InSbGeS4 [R3m] by EV93 -> calculated smallest valence-to-conduction band gap at the same k-point 1.088 eV
rhombohedral GeBi2Te4 [R-3m, no. 166], -1.2% uniaxial deformation along [1-100] by HSE -> calculated smallest valence-to-conduction band gap at the same k-point 1.056 eV [measured: unstrained GeBi2Te4 (R-3m): band gap 0.23 eV]
orthorhombic GeSi3O8 [Cmmm, no. 65] by HSE -> calculated smallest valence-to-conduction band gap at the same k-point 6.152 eV
ilmenite-type MgGeO3, -0.5% uniaxial deformation along [0001] by r²SCAN -> calculated smallest valence-to-conduction band gap at the same k-point 4.913 eV [measured: unstrained MgGeO3 (Pbca): optical gap 5.68 eV (polycrystal, 295 K, diffuse reflectance)]
trigonal Ga2BP3 [P3m1, no. 156], -2.4% uniaxial deformation along [0001] by evGW0@r2SCAN -> calculated smallest valence-to-conduction band gap at the same k-point 1.764 eV
rhombohedral Sn3SeS5 [R3, no. 146], -2.25% uniaxial deformation along [11-20] by QSGW -> calculated smallest valence-to-conduction band gap at the same k-point 2.571 eV
rhombohedral In2Al3As4Sb [R3m, no. 160] by HSE -> calculated smallest valence-to-conduction band gap at the same k-point 1.067 eV, directionally averaged hole effective mass (harmonic mean) 0.201 mₑ
monoclinic AgNCO [P21/m, no. 11], -4.5% uniaxial deformation along [100] by r2SCANh -> calculated smallest valence-to-conduction band gap at the same k-point 4.362 eV